{"formula": "CH4N2S", "sg": "P21/c", "case": "at 2 GPa", "lab value": "CH4N2S (P21/c) at ambient pressure: volume = 11.88 Å³/atom (diffraction)", "xc": "rVV10", "cell volume per atom [A^3/atom]": 11}
{"formula": "monoclinic MnNa2F6", "sg": "C2/m", "case": "on the lattice of Ag2MnF6", "xc": "MGGAC", "largest local magnetic moment (spin contribution) [Bohr magnetons]": 2.793}
{"formula": "tetragonal Ga4V2Sc", "sg": "I4/mmm", "xc": "r2SCAN", "bulk modulus [GPa]": 132}
{"formula": "V2Pd", "sg": "Cmmm", "xc": "RPA@r²SCAN", "formation energy from the elements [eV atom⁻¹]": -0.1}